Heusler YPd2Sn: theory against experiment

Debye temperature. Measurements give 210 K (cubic L21 Heusler, ceramic, calorimetric, relaxation calorimetry) and 165 K (calorimetric, specific heat). Calculations give 216.1 K with PET-OMAD-S (machine-learned potential) and 192 K with r²SCAN.